First-principles data

Formula; Space group; Case; experiment; Theory; Remark; Result
hexagonal GeSb₄Te₇; -; under biaxial strain of +2% in the (0001) plane, other dimensions fixed; GeSb4Te7 (amorphous): optical gap = 0.5 eV (film, optical transmission); rev-vdW-DF2; doubtful: the gap is so narrow that the bands may be crossed or inverted; theoretical band gap 0.12 eV
6H-SiC; -; initial space group P63mc, form 2; formation enthalpy = -65.2 kJ/mol (6H, 298 K); vdW-DF-cx; -; formation enthalpy -0.25 eV/atom
AuTe₂I; Pmma, no. 51; -; volume = 30.24 Å³/atom (diffraction); PBEsol; -; V/N 29.9 Å³ per atom
rock-salt LiBr; Fm3̄m, no. 225; pressurized to 1.5 GPa; LiBr (Fm-3m) at ambient pressure: band gap = 7.6 eV; PBE; -; theoretical smallest valence-to-conduction band gap at the same k-point 5.041 eV
WTiO₄; Cmmm, no. 65; -; -; LDA; -; "density of states at the Fermi energy 0.558 states/eV per atom; VRH shear modulus G 114.8 GPa; Young's modulus (Voigt–Reuss–Hill average) 302.4 GPa"
Cd₅Mg₂S₇; R3m, no. 160; -; -; PBEsol; -; CBM effective mass 0.16 m0
Hg₂SSe; P3m1, no. 156; at the lattice parameters of Cd₂SSe; -; PBE; -; "average nearest-neighbor distance ⟨d_NN⟩ 2.606 angstrom; average distance from the Hg site to its 4 nearest neighbors 2.629 angstrom"
C15 TaV₂; -; uniaxially strained by +1.6% along [111]; unstrained TaV2 (MgCu2 type, Fd-3m): a = 7.16 Å (neutron diffraction); PBEsol; -; "unit cell dimension a 7.059 angstrom; volumetric mass density 10.69 g cm⁻³; average nearest-neighbor distance ⟨d_NN⟩ 2.626 angstrom; minimum distance from Ta to its nearest neighbors 2.907 angstrom; maximum first-shell Ta–neighbour separation r_max 3.100 angstrom; mean transverse strain ε_trans -0.655 %"
MgSn₅O₆; Cm, no. 8; -; -; r2SCAN+rVV10; doubtful: it includes the strain energy of another functional's geometry; formation enthalpy -1.66 eV/atom
W₂F₅; P4/mmm, no. 123; -; -; PBEsol; -; B_0 111 GPa
CsKMgSe₂; P4̄m2, no. 115; pressurized to 3 GPa; -; r2SCAN; -; "unit cell dimension a 4.694 angstrom; c-axis length 7.071 angstrom; volumetric mass density 3.775 g cm⁻³; average nearest-neighbor distance ⟨d_NN⟩ 2.906 angstrom; minimum distance from K to its nearest neighbors 3.274 angstrom; maximum first-shell K–neighbour separation r_max 3.319 angstrom"
HfTi₃N₄; Cmmm, no. 65; (001) biaxial strain, ε = -1%; -; LDA (VWN); -; density of states within about 0.2 eV of the Fermi energy 0.408 states/eV per atom